Al5P3As2 (space group Imm2), under 2 GPa by PET-OMAD-S (machine-learned potential) -> lattice thermal conductivity (κ_xx + κ_yy + κ_zz)/3 at 300 K 33.91 W/(m K), isotropic average of the lattice thermal conductivity tensor at 300 K in the absence of isotopic disorder 33.91 W/(m K)
Hg4SSeTe2 (space group P-42m) by r2SCAN -> mean atomic volume 32 Å^3/atom
Zn6STe5 (space group C222) by r2SCAN -> effective mass of electrons 0.13 m_0
Hf4CO3 (space group P4/mmm), lattice fixed to that of Hf4CN3 by r2SCAN -> DOS within ~0.2 eV of E_F 0.390 states/eV per atom
Cu2Zn4GeSi (space group P-6m2) by HSE06 -> mean atomic volume 15 Å^3/atom
zincblende aluminum phosphide, (110) in-plane biaxial strain of -1% by OFR2 -> computed energy gap 1.5 eV [experimental value: unstrained AlP (F-43m): band gap 2.45 eV (300 K, indirect absorption edge)]
BiSO3F (space group P21/m) by SevenNet-l3i5 (machine-learned potential) -> modulus of rigidity (Hill average) 14.55 GPa, E_VRH 39.52 GPa, VRH Poisson's ratio 0.358, longitudinal wave velocity of the polycrystalline aggregate 3.735 km/s, v_t (polycrystal) 1.754 km/s, Debye characteristic temperature from elastic data 224.2 K
Sn3SeS5 (space group P3m1) by SG4 -> hole effective mass m_h* harmonically averaged over directions 0.513 m_0
TaNbWMo (space group I4/mmm), -1% biaxial strain in the (001) plane by PBEsol -> computed energy gap 0.0 eV
Ti2MoAlN2 (space group Imm2), under 4 GPa by HSE06 -> mean atomic volume 12 Å^3/atom
KTaO3 (space group Pm-3m), +1.2% uniaxial strain along [001] by GW (G0W0@PBE) -> computed energy gap 3.4 eV [experimental value: unstrained KTaO3 (cubic perovskite, Pm-3m): band gap 3.57 eV (electroreflectance)]
MoCu3 (space group Pm-3m) by AM05 (remark: not the ground state) -> DOS within ~0.2 eV of E_F 1.879 states/eV per atom, ⟨v_F⟩ 1.673 10⁵ m/s, spin polarization around the Fermi energy -35.52 %, max. atomic spin moment m_s 0.722 μB
tetragonal LaVO4 (space group I41/amd), at 1.5 GPa by HSE06 -> mean atomic volume 15 Å^3/atom [experimental value: LaVO4 (P21/c) at ambient pressure: volume 13.91 Å³/atom (diffraction)]
Rb4Pd2As3P (space group Pm) by PBEsol (remark: doubtful) -> relative permittivity ε_r (electronic contribution, averaged over directions) 7.747, n_avg (long-wavelength limit, mean over directions) 2.783
InGa2Al2As5 (space group I-4m2), uniaxially strained by -3% along [110] by SevenNet-0 (machine-learned potential) -> lowest zone-center optical phonon frequency (negative if imaginary) 48.75 cm-1
Fe2Ni3Ag (space group P4/mmm) by vdW-DF-cx -> DOS within ~0.2 eV of E_F 0.782 states/eV per atom, spin polarization around the Fermi energy -53.88 %, max. atomic spin moment m_s 2.605 μB
2H-tin disulfide (space group P-3m1), (0001) in-plane biaxial strain of -1.5% by rev-vdW-DF2 -> computed lowest direct bandgap 1.755 eV [experimental value: unstrained SnS2 (CdI2 type (C6), P-3m1): smallest direct gap 2.88 eV (direct transition, optical absorption)]
Pt3In4 (space group R-3m) by OFR2 -> DOS within ~0.2 eV of E_F 0.357 states/eV per atom
CaAuAs (space group P63mc) by PET-OMAD-S (machine-learned potential) -> formation enthalpy -0.9 eV/atom
AgSn2 (space group P63/mmc), lattice fixed to that of AgIn2 by optB88-vdW -> DOS within ~0.2 eV of E_F 0.426 states/eV per atom
HfZrO4 (HZO) (space group Cmmm), (100) in-plane biaxial strain of +1.5% by r²SCAN-L -> mean atomic volume 13 Å^3/atom
La2NiCu (space group Amm2) by MS1 -> formation enthalpy -0.2 eV/atom
AgCuZnGeS4 (space group I-4) by LDA -> mean atomic volume 19 Å^3/atom
Sc2NbB6 (space group P6/mmm) by r2SCAN -> formation enthalpy -1.0 eV/atom
ScAgSe2 (space group P-421m) by PBEsol (remark: doubtful) -> relative permittivity ε_r (electronic contribution, averaged over directions) 12.73, n_avg (long-wavelength limit, mean over directions) 3.568
2H-tungsten diselenide by GFN1-xTB (tight binding) -> mean atomic volume 19 Å^3/atom [experimental value: volume 20.15 Å³/atom (diffraction)]
Ru4NiPd3P4 (space group P-43m) by HSEsol (remark: doubtful) -> DOS within ~0.4 eV of E_F 0.373 states/eV per atom
ZrWMo (space group I4mm) by r2SCAN -> mean atomic volume 18 Å^3/atom
Al3B4N7 (space group R3m), under 2.5 GPa by HSE06 -> computed energy gap 4.4 eV
Rb2IBrF2 (space group Cmcm) by AM05 (remark: doubtful: it includes the strain energy of another functional's geometry) -> ΔE_mix vs. I4/mmm RbBrF and I4/mmm RbIF -12.63 meV atom⁻¹
CaTa2O6 (calcium metatantalate) (space group P4/mmm) by PBEsol (remark: without LO-TO splitting) -> highest-frequency Γ mode without LO–TO splitting 916 cm-1
InGaSe2I2 (space group Cm), (010) in-plane biaxial strain of +0.75% by r²SCAN+D3(BJ) -> mean atomic volume 34 Å^3/atom